Crystal	Symmetry	Theory	Remark	Energy of formation [eV/atom]	lab value
VNbCSn	P-6m2	PET-MAD-S 1.6 (machine-learned potential)	-	-0.46	-
silver indium ditelluride	P3m1	DFT (PBEsol)	-	-0.16	AgInTe2 (I-42d): formation enthalpy -115 kJ/mol, or -0.298 eV per atom (at 298 K, by electromotive force measurements)
BaAuIn3	I4mm	optB86b-vdW	-	-0.52	-
MgAl2B2O7	R32	N12	-	-2.77	-
ZnBeSi2As4	I-4	PET-MAD-S 1.6 (machine-learned potential)	-	-0.28	-
Li3ClIBr	Cc	DFT (r2SCAN)	-	-1.79	-
Mg2Nb2S7	C2/m	PET-OMat-S (machine-learned potential)	-	-0.90	-
In4PAsSb2	R3m	LAK	doubtful: it includes the strain energy of another functional's geometry	-0.33	-
Ge6SiO8	F-43m	MACE-MPA-0 (machine-learned potential)	-	-1.64	-
K2Pt	Fm-3m	DFT (LDA)	-	0.12	-
BaSrPd2Zn2	P-3m1	WC	-	-0.51	-
dihafnium silicide	P6_3/mmc	DFT (PBEsol)	-	-0.54	Hf2Si (I4/mcm): formation enthalpy -0.65 eV/atom (298 K)